Simulation summary

TaNbN2 (P-3m1) was studied in PET-MAD-S 1.6 (machine-learned potential), where its bulk modulus K equals 261 GPa. Within SevenNet-l3i5 (machine-learned potential), calcium carbodiimide (CaCN₂) (No. 166) is found to have a shear modulus (VRH average) of 22.99 GPa, an E_VRH of 62.32 GPa, an elastic stiffness c11 of 99.93 GPa, an elastic stiffness c12 of 40.43 GPa, an elastic stiffness c13 of 51.38 GPa and an elastic stiffness c33 of 192.4 GPa. Within HSE06@PBE, aluminium arsenide (AlAs) (at 1 GPa) is found to have a computed E_g^dir of 2.891 eV. In the lab, AlAs (F-43m) at ambient pressure shows a smallest direct gap of 3.02 eV (at room temperature). zinc-blende GaAs (F-43m) was studied in TPSS, where its computed band gap equals 0.45 eV. Experimentally, it has a band gap of 1.42 eV (sphalerite, 298 K). Within GGA-PBEsol, B2 P1 Sb1 (No. 160) ((0001) in-plane biaxial strain of +1%) is found to have a strain perpendicular to the (0001) plane of -0.264 %. intermetallic Ta₂RuCu (No. 139) was studied in r2SCAN meta-GGA, where its near-Fermi-level density of states (DOS, window half-width ≈ 0.2 eV) equals 0.665 states/eV per atom, its mean magnitude of the group velocity on the Fermi surface equals 4.937 10⁵ m/s, its unscreened plasma energy averaged over polarisation directions equals 5.741 eV, its bare in-plane plasma frequency ω_p,ab equals 5.841 eV, its Drude ħω_p (c-axis component) equals 5.535 eV and its ⟨ρλ⟩ (orientational average) equals 8.430 10⁻¹⁶ Ω m². purple plague (AuAl₂) (No. 225) was studied in revTPSS, where its E_f equals -0.34 eV/atom. In the lab, AuAl2 (Fm-3m) shows a formation enthalpy of -30.2 kcal/mol (298 K). ruthenium monoaluminide (RuAl) (No. 187) (in the unit cell of RuCu) was studied in r2SCAN meta-GGA, where its bulk resistivity × MFP, basal plane equals 7.471 10⁻¹⁶ Ω m² and its ρ × λ parallel to the c axis equals 4.013 10⁻¹⁶ Ω m².